Computed values

CsAu2P (I41/amd) | HSE | calculated energy gap 1.8 eV
trigonal Mg(BrO3)2 (P-3) | HSE | calculated energy gap 5.5 eV
trigonal CrOF (P-3) | r²SCAN+rVV10 | calculated energy gap 2.8 eV
Pb2PaO4Cl (P4/mmm) | r²SCAN+rVV10 | calculated energy gap 2.5 eV
S2Br2 (Aea2) | HSE | calculated energy gap 3.0 eV
rhombohedral YZrN (R3m), no spin | rev-vdW-DF2 | calculated energy gap 0.0 eV
hexagonal Mn2Au (P6/mmm) | GGA-PBE | calculated energy gap 0.0 eV [measured: Mn2Au (tetragonal I4/mmm): band gap 0 eV (metallic, no gap)]
monoclinic Sm30O44(O2) (C2/m) | HSE (remark: 4f levels left out) | calculated energy gap 5.4 eV
CuCoF6 (P21/c) | r²SCAN+U | calculated energy gap 1.8 eV
hexagonal RbAlC4 (P6_222) | HSE | calculated energy gap 5.2 eV
cubic Tl2TeCl6 (Fm-3m) | HSEsol | calculated energy gap 3.1 eV
monoclinic Cs3Mn2F9 (C2) | r²SCAN+U+rVV10 | calculated energy gap 1.7 eV
orthorhombic TiSi2O6 (Fdd2) | DD-r²SCANH | calculated energy gap 9.1 eV
NaScTe2 (P-3m1) | HSE | calculated energy gap 1.3 eV [measured: NaScTe2 (R-3m): band gap 1.2 eV (powder, optical absorption)]
CePd2As2 (P4/nmm) | GGA-PBE | calculated energy gap 0.0 eV
orthorhombic Os3As4Te2 (Pnnm) | HSE | calculated energy gap 1.2 eV
tetragonal Cs2MnFeO4 (I-4) | r²SCAN+U | calculated energy gap 0.9 eV
LiCaC2N (Cm) | HSE | calculated energy gap 3.2 eV
hexagonal Na2LiSb (P6_3/mmc) | r²SCAN+rVV10 | calculated energy gap 1.3 eV
monoclinic NaHS (P2_1/m) | HSE | calculated energy gap 4.5 eV
defect chalcopyrite HgAl2S4 | DD-RSH-CAM with spin-orbit coupling | calculated energy gap 3.8 eV
tetragonal KLaCo2O5 (P4/mmm) | r²SCAN+U+rVV10 | calculated energy gap 0.9 eV
Cs2AgBi (Cmme) | HSE | calculated energy gap 1.4 eV
tetragonal CaBeH4 (I4_1/amd) | HSE | calculated energy gap 5.0 eV